Computed values

compound, space group, system, theory, remark, result, experimental value
tantalum pentoxide(110) surface, Cmmm, 7.4 Å film, HSE06@PBE, -, computed band gap E_g 4.63 eV, bulk Ta2O5 (phase not stated): band gap 4.2 eV (300 K)
CuAl4(010) surface, Immm, 7.7 Å film, PW91, doubtful, electronic density of states near the Fermi level (within about 0.2 eV) 0.387 states/eV per atom, -
ordered Mg0.5Cd0.5Ga2O4, F-43m, -, PBE+D3(BJ), -, conduction-band effective mass 0.23 m₀, -
IGZO, R3m, "neutral zinc on the gallium site (Zn_Ga), 28-atom cell", LDA, -, largest atomic spin magnetic moment 0.200 μB, -
Co3PdGe4(100) surface, C2/m, 17.3 Å film, MACE-MPA-0 (machine-learned potential), -, E_surf 1.80 J/m^2, -
VNbCN, P3m1, -, PET-OMat-S (machine-learned potential), -, bulk modulus 290 GPa, -
orthorhombic yttrium chromite(100) surface, -, 8.4 Å film, GGA-PBE, not the ground state, EA 3.55 eV, -
GeSi3C4, P3m1, "B substituting for C (site 1 of 4), 1 in 16", GGA-PBEsol, -, computed width of the largest electronic gap close to E_F 1.496 eV; computed energy gap between occupied and unoccupied states 0.000 eV, -
NaO3I, P213, -, PBE+D4, -, volume 16.1 A^3/atom, NaO3I (Pna21): volume 14.94 Å³/atom (diffraction)
ordered Sn0.25Ge0.75S0.25Se0.75, R3m, -, rev-vdW-DF2, -, formation energy per atom -0.32 eV/atom, -
InGa4AlN6, Cm, "neutral O interstitial, 36-atom cell", HSE06@PBE, -, computed width of the largest electronic gap close to E_F 2.603 eV; computed energy gap between occupied and unoccupied states 2.603 eV, -
Al2AsBi, R3m, "(11-20) surface, 6.3 Å film", revPBE, -, computed band gap E_g 0.00 eV, -